2H-Ge, +2.4% [112̄0] uniaxial strain by PBE -> lowest optical-branch frequency at the BZ center (negative for an imaginary mode) 51.19 cm^-1
vacancy-ordered double perovskite Cs₂TiCl₆, P = 6 GPa by PBE -> lowest optical-branch frequency at the BZ center (negative for an imaginary mode) 71.22 cm^-1
cubic YF₃ (Pm3̄m) by PBE0 -> calculated E_gap 10.07 eV
cubic LaB₆ (Pm3̄m), biaxially strained by +1.5% in the (001) plane by PET-OMat-S (machine-learned potential) -> atomic volume 10.5 Å3/atom [lab value: unstrained LaB6 (Pm-3m): volume = 10.26 Å³/atom (diffraction)]
tetragonal CdHgO₂ (P4/mmm) by rSCAN -> density of electronic states g(E) within roughly 0.2 eV on either side of the Fermi level 0.135 states/eV per atom
rhombohedral MoAg (R3̄m) by PBEsol -> atomic volume 15.8 Å3/atom
trigonal Al₂BN₃ (P3m1) by PBEsol (remark: without LO-TO splitting) -> highest-frequency Γ mode without LO–TO splitting 1161 cm^-1
orthorhombic SiGe (Pmma) by GFN1-xTB (tight binding) (remark: without LO-TO splitting) -> highest-frequency Γ mode without LO–TO splitting 433 cm^-1 [lab value: Si0.5Ge0.5 (diamond-type random alloy, Fd-3m): highest zone-centre phonon = 490 cm⁻¹ (film, 300 K, Raman scattering)]
tetragonal CoIr (P4/mmm) by PBE -> total magnetic moment per atom 0.54 μB/atom
tetragonal BaCaTi₂O₆ (P4/mmm), P4/mmm ordered phase, 67% dissimilar pairs by PBEsol -> D_calc 5.100 g cm⁻³, average distance from each atom to its closest neighbor 2.117 angstrom
HfS₂, nanosheet, +3% in-plane uniaxial strain perpendicular to the shortest lattice vector, other dimensions fixed by PBEsol -> strain energy 7.534 meV atom⁻¹, σ2D (uniaxial, tensile positive) 2.356 N/m
rhombohedral MoAsF (R3m) by PBE+D3(BJ) -> average electron effective mass 0.85 mₑ
monoclinic Li₆Hf₂S₇ (C2/c) by HSE06@PBE -> calculated E_gap 2.96 eV
L10 AuCu (P4/mmm), +0.5% biaxial strain in the (001) plane by r2SCAN -> calculated E_gap 0.00 eV
cubic perovskite PbSnO₃ (Pm3̄m), P = 4 GPa by PET-OMat-S (machine-learned potential) -> atomic volume 13.7 Å3/atom [lab value: PbSnO3 (Fd-3m) at ambient pressure: volume = 15.39 Å³/atom (diffraction)]
InGa3Se2S2 (P3m1), -1% uniaxial strain along [11-20] by HSE06@PBE -> calculated minimum direct band gap 1.656 eV